Calculated properties

The (110) facet of KInS2 (I-42d) (thickness t = 7.6 Å) was studied in GGA-PBE, where its electron affinity equals 2.87 eV. Within r2SCAN+D3(BJ), a sheet of AlOCl (Pmmn) (2 layers) is found to have an electron affinity of 1.34 eV. The (110) facet of BCT-ZnO (thickness t = 17.6 Å) was studied in HSE06@PBE, where its electron affinity equals 4.74 eV. In the lab, ZnO (P63mc) shows an electron affinity of 4.42 eV (photoemission ionisation energy minus band gap). The (11-20) facet of GaBN2 (P3m1) (thickness t = 7.2 Å) was studied in vdW-DF-cx, where its electron affinity equals 3.16 eV.